DFT-PBEsol gives a (11-20) slab of TaSiC2 (P3m1, #156) (6.4 Å thin film) a N(E) within ~0.2 eV of EF of 0.280 states/eV per atom.
DFT-r2SCAN gives Hf2TiCN2 (Imm2, #44) (remark: doubtful: it includes the strain energy of another functional's geometry) a formation energy of -1.67 eV per atom.
r²SCAN+rVV10 gives a neutral vacancy on the H sublattice (next to 1 Al and 1 Ga) in AlGaH6 (Imma, #74) (calculated in a cell of 32 atoms) a calculated widest DOS gap near the Fermi level EF of 1.179 eV and a calculated E_gap (HOMO-LUMO) of 0.000 eV.
Experiment gives SrZrO3 (Pnma) a volume of 13.79 Å³/atom (diffraction). MACE-MPA-0 (machine-learned potential) gives SrZrO3 (Imma) an average volume per atom of 14.4 Å³ per atom.
DFT-PBEsol gives a (001) film of Hf2Au (about 12 Å thick, with Mn for the outermost Hf) a magnetic moment of 1.49 μB per atom.
In the lab, InP (F-43m) shows a band gap of 1.3 eV (p-type). revPBE predicts that a (110) slab of zinc-blende InP (10.4 Å thin film) has a calculated band gap of 1.13 eV.
DFT (LDA) predicts that a 2D form of 2H-WSSe (1L) (remark: doubtful) has an electron effective mass m* of 0.64 m_e.
optB88-vdW predicts that Ti4AuZn (C2/m, #12) (remark: doubtful: it includes the strain energy of another functional's geometry) has a formation energy of -0.27 eV per atom.
DFT-PBE predicts that a (11-20) slab of NaYO2 (R-3m, #166) (5.1 Å thin film) has a surface formation energy of 1.52 J/m2.
DFT-PBEsol predicts that a (110) slab of Mg2AuCd (Fm-3m, #225) (4.7 Å thin film) has a work function Φ of 3.97 eV.
DFT-PBEsol gives Fe substituting for Ga (site 3 of 3) in Ga5AlAs3Sb3 (R3) (1 in 10) a N(E) within ~0.4 eV of EF of 0.250 states/eV per atom, a spin polarization near the Fermi level of -26.83 %, a net magnetic moment of the simulation cell (spin only) of 3.603 μ_B and a maximum atom-resolved spin moment of 2.767 μ_B.
DFT-PBE predicts that a (100) slab of CaNi2As2 (I4/mmm, #139) (8.2 Å thin film) has a surface formation energy of 0.90 J/m2.
DFT-PBEsol predicts that neutral Sb on the Al site in AlSb (Cmc2_1, #36) (biaxially strained by +1.2% in the (11-20) plane, supercell of 32 atoms, aluminum-rich) (remark: doubtful: it includes the strain energy of another functional's geometry) has a defect formation enthalpy ΔHf of 1.61 eV.
DFT-PBEsol gives a (010) slab of YCN (C2/m, #12) (3.7 Å thin film) an electron affinity of 4.21 eV.
SevenNet-l3i5 (machine-learned potential) predicts that Al3InP2As2 (Fmm2, #42) has an average volume per atom of 23.4 Å³ per atom.
DFT-PBEsol gives Pd substituting for Ru in BiRuO3 (R3c) (12.5% Pd) a N(E) within ~0.4 eV of EF of 0.545 states/eV per atom.
PET-OMAD-S+D3(BJ) (machine-learned potential) gives Hf-site Bi (site 4 of 5) in HfSSe (P3m1, #156) (1 in every 15 substituted) a substitution energy E_sub of 3.93 eV.
DFT-PBEsol predicts that a (010) slab of TiPtNiAl3 (Amm2, #38) (3.9 Å thin film) has a N(E) within ~0.2 eV of EF of 0.768 states/eV per atom.
DFT-HSE06 predicts that a slab cut parallel to the (110) plane of In2TeSe (slab thickness ca. 9 Å, Miller indices {100} in the underlying cubic lattice, La substitution at the outermost In positions) (remark: doubtful: this k-mesh is coarse for a metal) has a work function Φ of 3.80 eV.
Experimentally, ZrO2 (P42/nmc) has a Young's modulus of 200 GPa (tetragonal (Y-TZP), ceramic, yttria-stabilised). Experimentally, ZrO2 (monoclinic, P21/c) has a shear modulus of 97 GPa (polycrystal, extrapolated to zero porosity). DFT-PBE predicts that ZrO2 (P4_2/nmc, #137) has a polycrystalline shear modulus in the Voigt-Reuss-Hill approximation of 46.97 GPa, an E_Hill of 128.6 GPa, an elastic stiffness coefficient c11 of 335.8 GPa, an elastic stiffness coefficient c12 of 210.9 GPa, an elastic stiffness coefficient c13 of 52.17 GPa and an elastic stiffness coefficient c33 of 248.0 GPa.
PBE+D3(BJ) gives a 2D form of AlVSe4 (P2/m, #10) (2 layers thick) a work function Φ of 5.60 eV.
DFT-r2SCAN predicts that Cu3Ru (Pm-3m, #221) (remark: doubtful: it includes the strain energy of another functional's geometry) has a formation energy of 0.29 eV per atom.
WC gives a (010) slab of InGa3As3Sb (Cm, #8) (10.4 Å thin film) an electron affinity of 4.22 eV.
DFT-r2SCAN gives defect chalcopyrite CdIn2Se4 an ω_max(Γ) of the simulation cell of 214.2 cm⁻¹.